Simulation summary

| Crystal | Symmetry | Case | Theory | Volume [Å³/atom] | measured |
|---|---|---|---|---|---|
| B1 TiC | - | +0.5% uniaxial deformation along [110] | PET-OMAD-S (machine-learned potential) | 9.9 | unstrained TiC (Fm-3m): volume 10.13 Å³/atom (diffraction) |
| rhombohedral Co$_3$RuMoNb | R3m | - | PET-OMat-S (machine-learned potential) | 13.1 | - |
| Ga6AsSb5 | Pmm2 | - | LDA | 27.3 | - |
| monoclinic InCdRbI$_4$Br$_2$ | C2 | - | PBEsol | 41.1 | - |
| α-TeO$_2$ | - | +1% equibiaxial strain in (001) | PET-OMat-S (machine-learned potential) | 16.0 | unstrained TeO2 (P41212): volume 14.70 Å³/atom (diffraction) |
| TiPt2S5Se | P3m1 | - | r²SCAN+D3(BJ) | 19.4 | - |
| cubic AlCuPtMn | F$\bar{4}$3m | all spins aligned parallel | LDA | 13.0 | - |
| Rb2ZnH4 | I4/mmm | - | r²SCAN | 16.1 | - |
| tetragonal Fe$_2$WNb$_3$ | P4/mmm | antiferromagnetic order between adjacent (100) planes | r²SCAN | 15.4 | - |
| trigonal Al$_2$Ca$_2$Te$_5$ | P$\bar{3}$m1 | -0.8% equibiaxial strain in (0001) | rev-vdW-DF2 | 32.5 | - |
| tetragonal VSr$_2$Se$_4$ | I4/mmm | - | r²SCAN | 26.5 | - |
| monoclinic CaO$_2$ | C2/c | - | LDA | 11.7 | - |
| rhombohedral LiNaGeTeO$_6$ | R3 | -1% equibiaxial strain in (0001) | PET-MAD-S 1.6 (machine-learned potential) | 11.4 | - |
| rhombohedral Li$_5$HF$_4$ | R$\bar{3}$m | - | r²SCAN | 7.9 | - |
| rhombohedral Sn$_5$Se$_6$ | R$\bar{3}$m | - | r²SCAN+rVV10 | 26.6 | - |
| SiC2N4 | Pn-3m | +2% biaxial strain in the (001) plane | PBEsol+D3(BJ) | 21.0 | - |